Computed values

crystal	space group	measured	method	remark	result
As5 Ga6 P1	P3m1, #156	-	MACE-MPA-0 (machine-learned potential)	-	C44 28.57 GPa
cubic ZrN	-	C44 = 138 GPa (295 K, neutron scattering)	DFT (PBE)	-	C44 121.0 GPa
Au3 Pt1 Th2	P-6m2, #187	-	MACE-MPA-0 (machine-learned potential)	-	C44 12.13 GPa; Poisson's ratio (Voigt–Reuss–Hill average) 0.456
Cu4SbAs	P4mm	-	PET-OMAD-S (machine-learned potential)	-	C44 23.99 GPa
N3 Sc2 Y1	P-3m1, #164	-	DFT (PBE)	doubtful	C44 131.1 GPa; Poisson's ratio (Voigt–Reuss–Hill average) 0.202; longitudinal wave velocity of the polycrystalline aggregate 8.604 km s⁻¹; transverse wave speed c_T in a polycrystalline solid 5.258 km s⁻¹; Debye temperature Θ_D from the average sound velocity 743.2 K
Be1 Cd1 S1 Se1	P3m1, #156	-	PET-OMAD-S (machine-learned potential)	-	C44 22.88 GPa; Poisson's ratio (Voigt–Reuss–Hill average) 0.322; longitudinal wave velocity of the polycrystalline aggregate 4.566 km s⁻¹; transverse wave speed c_T in a polycrystalline solid 2.342 km s⁻¹; Debye temperature Θ_D from the average sound velocity 284.8 K
Cd1 Li2 Mg1	P6_3/mmc, #194	-	PET-MAD-S 1.6 (machine-learned potential)	-	C44 1.87 GPa; Poisson's ratio (Voigt–Reuss–Hill average) 0.404
Ga3 In1 S3 Se1	P3m1, #156	-	PET-OMAD-S+D3(BJ) (machine-learned potential)	-	C44 12.61 GPa